{"compound": "chalcopyrite AgAlSe2", "space_group": "I-42d", "method": "optB86b-vdW", "unit-cell parameter a [Å]": 5.995, "length of lattice vector c [Å]": 10.987, "measured": "a = 5.968 Å"}
{"compound": "chalcopyrite AgFeSe2", "space_group": "I-42d", "system": "using the r²SCAN-relaxed structure", "method": "hybrid DFT (HSE06)", "theoretical smallest direct gap [eV]": 1.81}
{"compound": "fluorite-type SrCl2", "space_group": "Fm-3m", "method": "DFT (r2SCAN)", "atomization energy per atom [eV atom⁻¹]": 4.30, "measured": "cohesive energy = 4.23 eV per atom (heats of formation)"}
{"compound": "cubic CeIn3", "space_group": "Pm-3m", "method": "DFT (PBE)", "formation enthalpy [eV atom⁻¹]": -0.4, "measured": "formation enthalpy = -47.88 kcal/mol (AuCu3 type, 298 K, DTA)"}
{"compound": "B20 CoSi", "space_group": "P213", "method": "HSEsol", "unit-cell parameter a [Å]": 4.333, "measured": "a = 4.447 Å (FeSi type (B20), X-ray diffraction)"}
{"compound": "orthorhombic BaHo2ZnO5", "space_group": "Pnma", "method": "revPBE+D3", "formation enthalpy [eV atom⁻¹]": -2.9}
{"compound": "cubic YbAs", "space_group": "Fm-3m", "method": "DFT (r2SCAN)", "unit-cell parameter a [Å]": 5.776, "measured": "a = 5.698 Å (NaCl type)"}
{"compound": "orthorhombic GdFeO3", "space_group": "Pnma", "method": "r2SCAN+U", "spin moment per Gd atom [Bohr magnetons]": 6.86, "spin moment per Fe atom [Bohr magnetons]": 3.93}
{"compound": "Zn2GeO4", "space_group": "R-3", "method": "PBE0", "cell volume per atom [Å³/atom]": 13, "measured": "volume = 13.41 Å³/atom (diffraction)"}
{"compound": "trigonal Pd3P2S8", "space_group": "P-3m1", "method": "r2SCAN-L", "unit-cell parameter a [Å]": 7.035, "length of lattice vector c [Å]": 7.374, "measured": "a = 6.836, c = 7.239 Å (diffraction)"}
{"compound": "cubic CrSi", "space_group": "P2_13", "method": "DFT (PBEsol)", "formation enthalpy [eV atom⁻¹]": -0.4, "measured": "formation enthalpy = -60.4 kJ/mol (298 K)"}
{"compound": "CoSn-type RhPb", "method": "r2SCAN-L", "unit-cell parameter a [Å]": 5.748, "length of lattice vector c [Å]": 4.503, "measured": "a = 5.678, c = 4.428 Å (CoSn type, X-ray diffraction)"}
{"compound": "skutterudite EuOs4Sb12", "method": "revPBE", "cell volume per atom [Å³/atom]": 25}
{"compound": "hexagonal Ca5(PO4)3F", "space_group": "P6_3/m", "method": "revPBE", "C33 [GPa]": 146, "C44 [GPa]": 33.2, "C66 [GPa]": 41.0, "measured": "C33 = 180.5 GPa (fluorapatite, sonic velocity), C44 = 44.3 GPa (apatite), C66 = 49.5 GPa (fluorapatite, single crystal, 298 K, natural crystal, ultrasonic pulse superposition)"}
{"compound": "NdN", "space_group": "Fm-3m", "method": "hybrid DFT (HSE06)", "formation enthalpy [eV atom⁻¹]": -1.4, "measured": "formation enthalpy = -73 kcal/mol (NaCl type)"}
{"compound": "Sc5Pb3", "space_group": "P63/mcm", "method": "vdW-DF2", "cell volume per atom [Å³/atom]": 26, "measured": "volume = 23.90 Å³/atom (diffraction)"}
{"compound": "cubic CoO", "space_group": "Fm-3m", "method": "PBE+U", "formation enthalpy [eV atom⁻¹]": -1.2, "measured": "formation enthalpy = -239.3 kJ/mol (cubic, 298 K)"}
{"compound": "powellite (CaMoO4)", "method": "PBE0", "cell volume per atom [Å³/atom]": 13, "measured": "volume = 12.98 Å³/atom (diffraction)"}
{"compound": "chalcopyrite CuGaSe2", "method": "r2SCAN0", "bulk elastic modulus [GPa]": 71, "measured": "bulk modulus = 71 GPa (chalcopyrite)"}
{"compound": "cubic LaFe4Sb12", "space_group": "Im-3", "method": "r2SCANh", "formation enthalpy [eV atom⁻¹]": -0.1}
{"compound": "hexagonal perovskite Ba5Ta4O15", "method": "DFT (PBE)", "ε(0)": 54, "measured": "static permittivity = 30 (ceramic, microwave frequency)"}
{"compound": "FeAl2O4 spinel", "method": "DFT (PBEsol)", "cell volume per atom [Å³/atom]": 10, "measured": "volume = 9.69 Å³/atom (diffraction)"}
{"compound": "MgFe2O4", "space_group": "Imma", "method": "vdW-DF2", "remark": "the same as without the splitting, since it is a metal in vdW-DF2", "highest zone-center phonon frequency with LO-TO splitting [cm^-1]": 584}
{"compound": "Sc5Sn3", "space_group": "P63/mcm", "method": "DFT (PBE)", "formation enthalpy [eV atom⁻¹]": -0.7}
{"compound": "Li2O", "space_group": "Fm-3m", "method": "vdW-DF2", "theoretical smallest direct gap [eV]": 5.50}
{"compound": "Ag", "space_group": "Fm-3m", "method": "rev-vdW-DF2", "effective isotropic shear modulus μ [GPa]": 30.4, "Young's modulus (isotropic average) [GPa]": 83.0, "Poisson coefficient ν in the isotropic approximation": 0.367, "C11 [GPa]": 125, "C12 [GPa]": 92.9, "C13 [GPa]": 92.9, "measured": "shear modulus = 27 GPa (isotropic), Young's modulus = 76 GPa (fcc), Poisson's ratio = 0.367 (isotropic), C11 = 123 GPa, C12 = 94 GPa (single crystal, 300 K)"}
{"compound": "ScRh3", "space_group": "Pm-3m", "method": "vdW-DF3-opt2", "formation enthalpy [eV atom⁻¹]": -0.6, "measured": "formation enthalpy = -207 kJ/mol (give or take 0.015, by direct synthesis calorimetry)"}
{"compound": "orthorhombic TiOBr", "space_group": "Pmmn", "method": "SCAN", "spin moment per Ti atom [Bohr magnetons]": 0.66}
{"compound": "cubic Au2HfAl", "space_group": "Fm-3m", "method": "PET-OMATPES (a learned potential that was trained on r2SCAN), at its own relaxed structure and not DFT's", "cell volume per atom [Å³/atom]": 18}
{"compound": "3R-CuInO2", "method": "DFT (PBEsol)", "cell volume per atom [Å³/atom]": 14, "measured": "volume = 13.60 Å³/atom (diffraction)"}
{"compound": "rhombohedral SnP2S6", "space_group": "R3", "system": "geometry optimized at the r²SCAN+rVV10 level", "method": "CAM-B3LYP", "theoretical smallest direct gap [eV]": 5.08}
{"compound": "γ-Si3N4", "space_group": "Fd-3m", "system": "on the r2SCAN structure", "method": "G₀W₀@r2SCAN", "theoretical smallest direct gap [eV]": 5.44, "measured": "band gap = 4.8 eV (c (cubic))"}